{"compound": "molybdomenite (lead selenite)", "system": "(0 0 1)-oriented surface, d_slab = 12.8 Å", "method": "LDA", "calculated smallest direct gap [eV]": 3.126, "lab value": "bulk PbSeO3 (P21/m): band gap = 3.17 eV"}
{"compound": "tin(IV) sulfide", "space_group": "I4̄2d, No. 122", "method": "PBE", "calculated smallest direct gap [eV]": 1.870, "lab value": "SnS2 (P-3m1): smallest direct gap = 2.88 eV (optical measurement)"}
{"compound": "cadmium(II) oxide", "system": "(110) surface slab, thickness: approx. 14 Å", "method": "HSE06@PBE", "calculated smallest direct gap [eV]": 1.018}
{"compound": "CuPt-ordered Ga2PAs", "space_group": "R3m", "method": "HSE06@PBE", "calculated smallest direct gap [eV]": 1.989, "lab value": "GaP0.5As0.5 (alloy, F-43m): smallest direct gap = 2.04 eV (polycrystal, 1e+17 carriers per cm³, 300 K, electroreflectance)"}
{"compound": "CuPt-ordered InP₀.₅As₀.₅", "system": "(112̄0)-oriented surface, d_slab = 8.5 Å", "method": "HSE06@PBE", "calculated smallest direct gap [eV]": 1.602}
{"compound": "ordered Sn₀.₅Ge₀.₅O₂", "space_group": "P4̄2₁m, No. 113", "method": "PBE0@PBE", "calculated smallest direct gap [eV]": 3.537}
{"compound": "anatase-type ZrO2", "space_group": "I41/amd", "system": "(001) surface, 13.5 Å film", "method": "LDA", "calculated smallest direct gap [eV]": 3.059, "lab value": "bulk ZrO2 (monoclinic, P21/c): smallest direct gap = 5.3 eV (electron energy loss spectroscopy)"}
{"compound": "3C-SiC", "space_group": "F-43m", "system": "(110) surface, 9.2 Å film, hydrogen-capped", "method": "r2SCAN+D3(BJ)", "calculated smallest direct gap [eV]": 2.427, "lab value": "bulk SiC (cubic, F-43m): smallest direct gap = 6.0 eV (300 K)"}
{"compound": "Al1 O3 Y1", "space_group": "P3m1, No. 156", "system": "(112̄0)-oriented surface, d_slab = 6.6 Å", "method": "HSE06@PBE", "calculated smallest direct gap [eV]": 5.171}
{"compound": "ordered Ge₀.₅Si₀.₅O₂", "space_group": "P2₁/c, No. 14", "method": "HSE06@PBE", "calculated smallest direct gap [eV]": 5.042}
{"compound": "SrSnSe2", "space_group": "R-3m", "system": "(11-20) surface, 8.8 Å film", "method": "HSE06@PBE", "calculated smallest direct gap [eV]": 2.118}
{"compound": "Sr2OS", "space_group": "R-3m", "system": "(11-20) surface, 5.9 Å film", "method": "PBE0@PBE", "calculated smallest direct gap [eV]": 3.347}
{"compound": "ordered Sc₀.₅In₀.₅N", "space_group": "P3m1, No. 156", "system": "(112̄0)-oriented surface, d_slab = 3.5 Å", "method": "PBE", "calculated smallest direct gap [eV]": 1.705}
{"compound": "Se2 Sn1 Zn1", "space_group": "R3m, No. 160", "method": "PBE+D3(BJ)", "calculated smallest direct gap [eV]": 0.707}
{"compound": "antimony(III) sulfide", "space_group": "R3̄m, No. 166", "system": "2D sheet, 1 layer thick", "method": "HSEsol", "calculated smallest direct gap [eV]": 1.341, "lab value": "bulk Sb2S3 (Pnma): smallest direct gap = 1.72 eV (single crystal, optical absorption)"}
{"compound": "calcium hydride", "space_group": "Fm3̄m, No. 225", "system": "(1 1 0)-oriented surface, d_slab = 11.4 Å", "method": "PBEsol", "calculated smallest direct gap [eV]": 0.545}
{"compound": "skippenite (Bi2Se2Te)", "space_group": "R-3m", "system": "sheet, 2 layers", "method": "HSE06@PBE", "calculated smallest direct gap [eV]": 1.298, "lab value": "bulk Bi2Se2Te (alloy, R-3m): band gap = 0.25 eV (ARPES at 10-80 K)"}
{"compound": "Hf4 S12 Sn1 Ti1", "space_group": "P1̄, No. 2", "system": "2D sheet, 2L", "method": "HSE06", "calculated smallest direct gap [eV]": 1.371}
{"compound": "ordered W₀.₅Mo₀.₅Se₂", "space_group": "Cm, No. 8", "method": "vdW-DF-C09", "calculated smallest direct gap [eV]": 1.344, "lab value": "W0.5Mo0.5Se2 (alloy, P63/mmc): smallest direct gap = 1.56 eV (optical absorption at room temperature)"}
{"compound": "Ga2TeSe", "space_group": "P3m1", "system": "sheet, 3 layers", "method": "HSE06@PBE", "calculated smallest direct gap [eV]": 1.396, "lab value": "GaTe0.5Se0.5 (alloy, monoclinic, C2/m): band gap = 1.8 eV (nanostructure, photoluminescence)"}
{"compound": "zinc-blende AlAs", "space_group": "F-43m", "system": "(110) surface, 6.1 Å film", "method": "PBE", "calculated smallest direct gap [eV]": 0.592, "lab value": "bulk AlAs (cubic, F-43m): smallest direct gap = 2.95 eV"}
{"compound": "MgZn3O4", "space_group": "P3m1", "method": "HSE03", "calculated smallest direct gap [eV]": 2.662, "lab value": "MgZn3O4 (alloy, P63mc): band gap = 3.83 eV (film, optical absorption)"}
{"compound": "As1 K4 P1 Zn1", "space_group": "R3m, No. 160", "method": "PBEsol", "calculated smallest direct gap [eV]": 0.956}
{"compound": "Al3 B1 P4", "space_group": "Cm, No. 8", "method": "PBE+D3(BJ)", "calculated smallest direct gap [eV]": 0.853}
{"compound": "Cs2FI", "space_group": "P4/mbm", "system": "(100) surface, 17.4 Å film", "method": "r2SCAN", "remark": "doubtful", "calculated smallest direct gap [eV]": 3.183}
{"compound": "Cu2 In1 O4 Sc1", "space_group": "C2/m, No. 12", "system": "(0 1 0)-oriented surface, d_slab = 6.5 Å", "method": "PBEsol", "calculated smallest direct gap [eV]": 0.964}
{"compound": "chalcopyrite CuInSe2", "space_group": "I-42d", "system": "(110) surface, 12.2 Å film", "method": "r2SCAN", "calculated smallest direct gap [eV]": 0.698, "lab value": "bulk CuInSe2 (I-42d): band gap = 1.0 eV"}
{"compound": "Hf1 S1 Se1", "space_group": "P3m1, No. 156", "method": "PBE", "calculated smallest direct gap [eV]": 1.605}
{"compound": "ordered Mg₀.₂Zn₀.₈O", "space_group": "I4/mmm, No. 139", "method": "B3LYP", "calculated smallest direct gap [eV]": 4.590, "lab value": "Mg0.2Zn0.8O (alloy, Fm-3m): smallest direct gap = 4.73 eV (film, abstract says band gap)"}
{"compound": "Mg1 S3 Zn2", "space_group": "P3m1, No. 156", "system": "(112̄0)-oriented surface, d_slab = 3.9 Å", "method": "PBEsol", "calculated smallest direct gap [eV]": 2.903}
{"compound": "ordered Hf₀.₅Zr₀.₅Se₂", "space_group": "C2/m, No. 12", "system": "2D sheet, 2L", "method": "LDA", "calculated smallest direct gap [eV]": 0.241}
{"compound": "Ba1 O2 S2 Sr1 Zn2", "space_group": "Amm2, No. 38", "system": "(0 1 0)-oriented surface, d_slab = 9.6 Å", "method": "HSEsol", "calculated smallest direct gap [eV]": 3.125}